Simulation summary

Crystal  Symmetry  System  experiment  Theory  Remark  Result
bismuth antimonide (Bi5Sb3)  R3m  +1.6% [11-20] uniaxial strain  -  r2SCAN  -  lattice constant a 8.946 Å; cell parameter along the c axis 12.03 Å; density 8.340 g/cm3; mean nearest-neighbor separation 3.009 Å; minimum first-shell distance around Sb 2.999 Å; longest Sb–neighbour distance in the first coordination sphere 3.015 Å
intermetallic CuBi  P63/mmc  -  band gap = 0 eV (NiAs type, a metal, no gap)  LDA  -  calculated band gap 0.00 eV
Ni2Zn2SbAs  P4mm  -  -  PET-OMat-S (machine-learned potential)  -  cell volume per atom 15.3 A^3/atom
strontium hafnium tin oxide (Sr2HfSnO6)  I4/m  -  -  MACE-MPA-0 (machine-learned potential)  -  minimum optical phonon frequency ω_min at the Γ point (imaginary modes negative) -75.17 cm⁻¹
STeW  R3m  -  -  PBE+D3(BJ)  -  heat of formation -0.45 eV/atom
lonsdaleite Ge  -  -  -  GFN1-xTB (tight binding)  -  minimum optical phonon frequency ω_min at the Γ point (imaginary modes negative) 48.77 cm⁻¹
intermetallic LaIr3  R-3m  pressure: 16 GPa  -  LAK  -  N(E) within ~0.4 eV of E_F 0.777 states/eV per atom
aluminum telluride (AlTe)  -  atomically thin sheet  -  r2SCAN  -  electron affinity χ 3.20 eV
Pd4Ni3  R-3m  spins alternating (11-20) planes  -  r2SCAN  -  calculated band gap 0.00 eV
B3InP4  P-43m  -  -  LDA  without LO-TO splitting  highest optical phonon frequency at Γ 658 cm⁻¹
copper tin zinc oxide (CuSn2ZnO4)  P4mm  pressure: 2 GPa  -  r2SCAN+rVV10  -  cell volume per atom 13.6 A^3/atom
tin sulfide (SnS2)  Fd-3m  -1.6% [111] uniaxial strain  -  PBEsol  -  average electron effective mass 0.38 mₑ
ordered Hf0.5Zr0.5Mo2N3  P312  biaxially strained by +0.5% in the (0001) plane  -  PBEsol  -  N(E) within ~0.4 eV of E_F 0.315 states/eV per atom; E_strain 1.034 meV/atom; avg. in-plane stress (+ = tension) 3.162 GPa
NNa2O6Sb  R32  -  -  PET-OMat-S+D3(BJ) (machine-learned potential)  -  cell volume per atom 14.5 A^3/atom
B1 SrTe  -  -  smallest direct gap = 3.6 eV (optical spectroscopy)  WC  -  calculated minimum direct band gap 2.338 eV
GaIn2N4Sb  Cm  -  -  PBE  -  calculated band gap 0.00 eV